## Ru2PdPtO8 (space group Immm)
HISS results
V/N: 10.3 Å³/atom

## Ta3PdZn2 (space group P4/mmm)
DFT-HSE06 results
remark: without LO-TO splitting
highest Γ-point phonon frequency: 229 cm-1

## MgZrRhIn (space group F-43m)
DFT-PBEsol results
second-order elastic constant C44: 50.45 GPa
Drude ħω_p (rms average over x, y and z): 3.164 eV
direction-averaged ρλ: 16.89 10⁻¹⁶ Ω m²
Poisson's ratio from the Hill-averaged bulk and shear moduli: 0.382
speed of sound (longitudinal, polycrystalline): 4.554 km/s
transverse wave speed cT in a polycrystalline solid: 1.988 km/s

## In2Al3PAs4 (space group I-4m2), +1.2% shear strain between [001] and [100]
DFT (LDA) results
calculated band-gap energy: 0.96 eV

## Hf2ZrCN2 (space group P3m1)
HSE12s results
calculated band-gap energy: 0.00 eV

## LaPd4Zn2 (space group I4/mmm)
PET-OMat-S (machine-learned potential) results
arithmetic mean of the Voigt and Reuss shear moduli: 27.62 GPa
polycrystalline Young's modulus (Hill): 76.39 GPa
second-order elastic constant C11: 152.2 GPa
second-order elastic constant C12: 108.2 GPa
second-order elastic constant C13: 75.44 GPa
second-order elastic constant C33: 160.6 GPa

## hcp silver, +2% biaxial strain parallel to (11-20)
HSEsol results
V/N: 17.2 Å³/atom
measured: unstrained Ag (P63/mmc): volume 17.81 Å³/atom (diffraction)

## La2IrGaSb (space group P4/mmm)
DFT-r2SCAN results
V/N: 29.3 Å³/atom

## TaNi5 (space group P-62m), ε_[0001] = -3%, uniaxial
DFT-PBEsol results
strain energy per atom: 10.35 meV per atom
uniaxial tensile stress (negative in compression): -9.753 GPa

## CsRbK2Au2Sb2 (space group Pm), -1% biaxial strain parallel to (001)
DFT-HSE06 results
calculated band-gap energy: 1.56 eV

## thortveitite-type scandium pyrogermanate, -3% biaxial strain parallel to (100)
DFT-r2SCAN results
calculated band-gap energy: 5.08 eV

## Bi4Te3S3 (space group Pmn21), strained +1.5% in shear between [010] and [100]
DFT (LDA) results
calculated minimum direct band gap: 0.666 eV
measured: unstrained Bi2Te1.5S1.5 (alloy, R-3m): band gap 0.2 eV (ARPES at 10-80 K)

## Ir2AgZn3 (space group Cmmm)
HISS results
V/N: 14.0 Å³/atom

## CsRbLi2Hg2Se4 (space group Cmm2), on the lattice of CsRbLi2Hg2Te4
DFT-HSE06 results
calculated band-gap energy: 2.64 eV

## RbCsZn2As2 (space group P-3m1)
DFT-PBEsol results
formation energy: -0.42 eV/atom

## La2CuSbS5 (space group Ima2)
PET-OMat-S (machine-learned potential) results
V/N: 21.7 Å³/atom

## In2Al4AsP3Sb2 (space group C2)
DFT-r2SCAN results
remark: doubtful
direction-averaged hole mass mh (harmonic mean): 0.330 m₀

## SnSc4Se7 (space group P-3m1)
rVV10 results
formation energy: -1.42 eV/atom

## kesterite CZTS, (001)-plane biaxial strain: +3.6%, cell clamped out of plane
r2SCAN+SOC results
calculated band-gap energy: 0.24 eV

## MgCdSi2Sb2P2 (space group C2)
DFT-PBEsol results
V/N: 24.8 Å³/atom

## CrB2 (chromium diboride) (space group R-3m)
DFT-r2SCAN results
density of states within about 0.2 eV of the Fermi energy: 0.369 states/eV per atom

## CoSi (cobalt monosilicide) (space group Pnma), ε_[010] = +1%, uniaxial
DFT-HSE06 results
V/N: 11.2 Å³/atom

## Au2In2PbSb (space group R3m)
DFT-r2SCAN results
lowest Γ-point phonon frequency excluding acoustic modes (imaginary reported as negative): 25.13 cm-1

## Ag2P2O7 (space group C2/m), +2.25% shear strain between [001] and [010]
r2SCAN+D4 results
remark: doubtful: the gap is so narrow that the bands may be crossed or inverted
calculated minimum direct band gap: 0.239 eV

## Ti4GaGeN2 (space group P-6m2)
DFT-r2SCAN results
cell parameter a: 3.007 Å
lattice parameter c: 13.09 Å
ρ: 5.865 g cm⁻³
average nearest-neighbor distance: 2.246 Å

## MgPd5 (space group Cmmm), under 4.5 GPa
DFT-r2SCAN results
remark: without LO-TO splitting
highest Γ-point phonon frequency: 274 cm-1

## CaSbS2Br (space group C2/m)
HSE06+D3(BJ) results
calculated minimum direct band gap: 2.392 eV

## RbSiH2 (space group C2), -1% biaxial strain in the (100) plane
MS0 results
strain energy per atom: 0.368 meV per atom
mean in-plane stress σ∥ (positive = tensile): -0.195 GPa

## ZnPtAs (space group F-43m)
N12 results
incompressibility: 129 GPa

## Sr2MnZnO2Se2 (space group Cm)
DFT-HSE06 results
calculated band-gap energy: 2.77 eV

## CsPSSe2 (space group Immm)
DFT-HSE06 results
longest S bond length in the first coordination shell: 2.141 Å

## Mo3AlGa2Sb3 (space group Fmm2), -0.8% biaxial strain in the (100) plane
DFT-r2SCAN results
density of states within about 0.2 eV of the Fermi energy: 0.101 states/eV per atom
strain energy per atom: 2.618 meV per atom
mean in-plane stress σ∥ (positive = tensile): -3.131 GPa